Simulation summary

Cs4RaU3O12 (space group Cm), non-spin-polarized; r²SCAN+rVV10; bulk modulus: 57 GPa
Lu2NiSn6 (space group Cmmm); DFT (PBE); bulk modulus: 64 GPa
CaZnPb (space group P63mc); r2SCAN meta-GGA; bulk modulus: 47 GPa
V2Re (space group P-3m1); r2SCAN meta-GGA; bulk modulus: 268 GPa
Cu3TeSe3Cl (space group R3m); r²SCAN+rVV10; bulk modulus: 54 GPa
Li2GeO3 (space group C2/m); r2SCAN meta-GGA; bulk modulus: 127 GPa
MgCu4In (space group F-43m); DFT (PBE); bulk modulus: 99 GPa
NiPtTe2 (space group R-3m); r2SCAN meta-GGA; bulk modulus: 51 GPa
wolframite-type GaNbO4; r2SCAN meta-GGA; bulk modulus: 214 GPa
Si3N4 (space group R3c); DFT (PBE); bulk modulus: 219 GPa [lab value: Si3N4 (P63/m): bulk modulus = 259 GPa (single crystal, from elastic constants measured by Brillouin scattering)]
Ti4MoSi2B (space group Fmmm); r2SCAN meta-GGA; bulk modulus: 169 GPa
hexagonal Gd2O2S (space group P-3m1); DFT (PBE); bulk modulus: 110 GPa